Computed values

cubic ReO3 (Pm-3m), +2% uniaxial strain along [001], other dimensions held by PBE (remark: without LO-TO splitting) => maximum zone-center phonon frequency (no LO-TO splitting) 693 cm^-1
body-centered cubic Mo, at 6 GPa by PBE => average volume per atom 15.4 Å³ per atom [experiment: Mo (Im-3m) at ambient pressure: volume = 15.57 Å³/atom (diffraction)]
Cu2SSe (P3m1) by SevenNet-l3i5 (machine-learned potential) => formation enthalpy -0.14 eV atom⁻¹
MoSe$_{2}$, nanosheet, both in-plane lattice constants changed by -1% by HSE06@PBE => E$_{vac}$ − E$_{VBM}$ 5.40 eV
KF (Fm-3m) by HSE06@PBE => theoretical band gap 8.90 eV [experiment: band gap = 10.8 eV]
Fe$_{2}$PtPdNi$_{4}$ (Amm2, No. 38), -0.5% strain applied along the [001] axis by PBEsol => N(E) within ~0.2 eV of E$_{F}$ 0.832 states/eV per atom, degree of spin polarisation around E$_{F}$ -61.62 %, largest local magnetic moment (spin contribution) 2.957 μ_B, strain energy E$_{s}$ 0.156 meV per atom, uniaxial normal stress (compression negative) -0.825 GPa
InGaAs2 (P-4m2), on the lattice of InGaSb2 by LDA (remark: without LO-TO splitting) => maximum zone-center phonon frequency (no LO-TO splitting) 187 cm^-1
WPbSi$_{2}$O$_{8}$ (Pm, No. 6) by PBE => crystallographic density D$_{x}$ 6.786 g/cm^3, avg. NN distance r$_{NN}$ 1.840 angstrom, unit cell dimension a 4.453 angstrom, unit-cell edge length b 2.885 angstrom, unit-cell parameter c 11.13 angstrom, β angle of the conventional unit cell 100.1 deg
CuF$_{2}$, nanosheet by PBE => avg. NN distance r$_{NN}$ 1.930 angstrom, height difference Δz between the highest and lowest atoms 1.876 angstrom, unit-cell edge length b 5.295 angstrom, average Cu-site bond length (4 nearest neighbors) 1.932 angstrom
Sb (Pm$\bar{3}$m, No. 221) by LDA => B$_{0}$ 65 GPa [experiment: Sb (R-3m): bulk modulus = 39.7 GPa (298 K, high-pressure X-ray diffraction)]
ordered Hf$_{0.25}$Ti$_{0.75}$C (C2/m, No. 12) by PET-OMat-S (machine-learned potential) (remark: without LO-TO splitting) => maximum zone-center phonon frequency (no LO-TO splitting) 701 cm^-1
CuAu-type CuInSe$_{2}$, +1% strain applied along the [001] axis by PET-OMat-S (machine-learned potential) => average volume per atom 25.4 Å³ per atom [experiment: unstrained CuInSe2 (I-42d): volume = 24.30 Å³/atom (293 K, diffraction)]